DFT results

PdNiSi in P-62m, (10-10) slab, d_slab = 21.2 Å; PBE; work function: 4.71 eV
Co2Pt3Ni in C2/m, (100) slab, d_slab = 19.6 Å; PBEsol; D(E) averaged from about 0.2 eV below to about 0.2 eV above EF: 1.210 states/eV per atom; DOS spin polarization near EF: -64.31 %; maximum local spin moment: 1.962 Bohr magnetons
ordered K2Se0.5Te0.5 in R-3m, (11-20) slab, d_slab = 11.1 Å; MACE-MPA-0 (machine-learned potential); surface formation energy: 0.23 J/m^2
C16 Zr2Fe, (101) slab, d_slab = 10.4 Å; r2SCAN; surface formation energy: 1.94 J/m^2
ordered Ge0.25Sn0.75O2 in P2/m, neutral Sn vacancy (V(Sn)) (site 1 of 2), 48-atom host supercell, chemical potentials taken from the elemental phases; LDA (remark: doubtful: it includes the strain energy of another functional's geometry); ΔEf: 12.48 eV
MnHg2S3 in I-4m2, As substituting for S (next to 2 Hg and 2 Mn), 1 in 12; PBEsol; a: 4.065 Å; cell parameter along the c axis: 16.88 Å; mean dopant–neighbour distance over the 4 closest atoms: 2.477 Å; volume change per atom: -0.115 %
NaNbO3 in R3c; PBE; theoretical energy band gap: 2.73 eV [lab value: NaNbO3 (orthorhombic perovskite, Pbcm): band gap 3.45 eV]
ordered Hf0.75Zr0.25N in C2/m; r2SCAN; ΔHf: -1.99 eV per atom
LiCrO2 in C2/m, neutral O vacancy (V(O)), 32-atom host supercell, chemical potentials taken from the elemental phases; WC (remark: doubtful: it includes the strain energy of another functional's geometry); ΔEf: 5.10 eV
HfZrS2Te2 in Pm, neutral Zr-on-Hf antisite (Zr(Hf)) (site 2 of 2), periodic cell with 24 atoms; LDA; D(E) averaged from about 0.4 eV below to about 0.4 eV above EF: 0.227 states/eV per atom
2H-SnS2 in P-3m1, sheet, 1 layer; PBE+D3(BJ); harmonic mean of the directional hole effective masses: 0.461 m_e
ordered LiSe0.75S0.25 in P3m1; PBEsol; ΔHf: -0.90 eV per atom
NaPt3B in P6/mmm, Ga substituting for Pt, 1 in 18; r2SCAN; D(E) averaged from about 0.4 eV below to about 0.4 eV above EF: 0.244 states/eV per atom
demicheleite-(I) (BiSI); r2SCAN; a: 8.775 Å; b: 4.197 Å; cell parameter along the c axis: 10.67 Å; density: 6.217 g/cm3; average nearest-neighbor distance: 2.796 Å; minimum atomic pair distance r_min: 2.588 Å [lab value: a = 8.513, b = 4.176, c = 10.262 Å (powder X-ray diffraction, on the paper's own axes), density 6.6 g/cm³ (paraelectric phase I)]
ScInAl2O6 in R3; PBEsol; a: 5.104 Å; cell parameter along the c axis: 13.26 Å
Sc2TaNbO8 in Immm; revPBE (remark: doubtful: it includes the strain energy of another functional's geometry); ΔHf: -3.00 eV per atom
Hf4CN in Cmmm, (100) slab, d_slab = 3.8 Å; SevenNet-0 (machine-learned potential); surface formation energy: 2.12 J/m^2
IrCu in R-3m, neutral B in an interstitial position (B(i)), 32-site supercell, μ_Cu at the Cu-rich limit; r2SCAN; ΔEf: -0.03 eV
CdZn4Se5 in I-4m2, (100) surface, 8.2 Å film; PBE; CBM depth below vacuum: 4.05 eV
C54 TiGe2 in Fddd, (100) surface, 3.7 Å film; r2SCAN; D(E) averaged from about 0.2 eV below to about 0.2 eV above EF: 0.624 states/eV per atom
PtCdPb in P4/nmm; SevenNet-l3i5 (machine-learned potential); elastic constant C44: 15.24 GPa
ordered Zr0.5Ti0.5Se2 in P2/m, 2D slab, thickness of 3 layers; vdW-DF-cx (remark: doubtful); D(E) averaged from about 0.2 eV below to about 0.2 eV above EF: 0.161 states/eV per atom
W6Mo in C2/m, (110) slab, d_slab = 13.0 Å; PBE; D(E) averaged from about 0.2 eV below to about 0.2 eV above EF: 0.667 states/eV per atom
L12 Ni3Pd; PET-OMat-S (machine-learned potential); polycrystalline shear modulus in the Voigt-Reuss-Hill approximation: 79.97 GPa; Hill-averaged Young's modulus: 210.1 GPa; Γ-point frequency of the computational cell's topmost phonon branch: 264.2 cm-1; mixing enthalpy (reference states: Ni and Pd, both in space group Fm-3m): 26.54 meV per atom; Voigt-Reuss-Hill Poisson ratio ν_VRH: 0.314; speed of sound (longitudinal, polycrystalline): 5.488 km/s